First-principles data

[r2SCAN+rVV10] Fe₃Cu [P6₃/mmc]: net magnetic moment = 2.1 μB per atom
[MEAM (force field)] Cr₂Mn [C2/m], biaxial ε∥ = -1.5%, (010) plane: energy relative to the unstrained cell = 4.746 meV/atom, mean in-plane stress, positive in tension = -4.197 GPa
[mBJ] BaCdO₂ [P4/nmm] (remark: doubtful): hole mass (harmonic mean over directions) = 1.299 m_e
[BEEF-vdW] MnPtS4 [C2/m]: hole mass (harmonic mean over directions) = 0.956 m_e, shear modulus (Hill average) = 15.59 GPa, Young's modulus (Hill average) = 39.14 GPa, largest spin moment on one atom = 3.030 μB, Poisson's ratio (Hill average) = 0.255
[GGA-PBEsol] TiCo2Sn [P4/mmm], -0.5% biaxial strain in the (001) plane: net magnetic moment = 0.4 μB per atom [measured: unstrained TiCo2Sn (L2_1 Heusler, Fm-3m): saturation moment per atom 0.4925 μB (5 K, SQUID magnetometry)]
[GGA-PBEsol] BaSrFe₂O₆ [P4/mmm], ↑↑↓ spin order: mean distance to the nearest neighbour = 2.072 Å
[GGA-PBEsol] W2PtCo2Si4 [P3m1]: lowest optical phonon at the zone centre (negative if imaginary) = 57.39 cm⁻¹
[HSE] MoMn₂Al₅ [I4/mmm], uniaxial [100] strain of -4.5%: volume = 15 Å³ per atom
[r²SCAN] Sn2ZnN [P63/mmc]: formation energy = 0.5 eV per atom
[MACE-MPA-0+D3(BJ) (machine-learned potential)] Ga4Se3S [P63mc]: bulk modulus = 36 GPa
[BLYP] Fe2NiB2 [P4/mbm]: density of states within about 0.2 eV of the Fermi level = 0.768 states/eV per atom, spin polarisation near the Fermi level = -13.94 %, largest spin moment on one atom = 1.679 μB
[WC] YbNi₂Ge₂ [I4/mmm], uniaxial [001] strain of -1.5%: density of states within about 0.2 eV of the Fermi level = 1.546 states/eV per atom